Simulation summary

According to PBEsol, YScAlN3 (Imm2) has a formation energy from the elements of -1.6 eV per atom.
According to GFN1-xTB (tight binding), C (Fmmm) has an average volume per atom of 9 Å³ per atom. When C (Fmmm) is measured, the volume is 8.74 Å³/atom (diffraction).